DFT results

With PBE, we obtain for Co<sub>2</sub>InLu<sub>2</sub> (P4/mbm, No. 127) a volume of 18.9 Å³ per atom.
With PBE, we obtain for ordered Sc<sub>0.75</sub>In<sub>0.25</sub>N (Cmmm, No. 65) (+1.2% (001) biaxial strain) a volume of 12.1 Å³ per atom.
Calculations on PtS<sub>2</sub>Se<sub>2</sub>Sn (P2/m, No. 10) with LDA yield a volume of 20.8 Å³ per atom.
Calculations on Ag<sub>2</sub>Ni<sub>3</sub> (R-3m, No. 166) with PBEsol yield a volume of 13.0 Å³ per atom.
Calculations on CoPd (P-6m2, No. 187) with SevenNet-0 (machine-learned potential) yield a volume of 13.5 Å³ per atom.
Calculations on Al3BP2As2 (Pmm2) with MACE-MPA-0 (machine-learned potential) yield a volume of 19.7 Å³ per atom.
With r²SCAN, we obtain for Nb (Fm-3m) a volume of 18.7 Å³ per atom. Experiment gives Nb (Im-3m) a volume of 18.07 Å³/atom (diffraction).
Calculations on ordered CdS<sub>0.5</sub>Se<sub>0.5</sub> (P-4m2, No. 115) (-1.2% (001) biaxial strain) with PBE yield a volume of 27.5 Å³ per atom.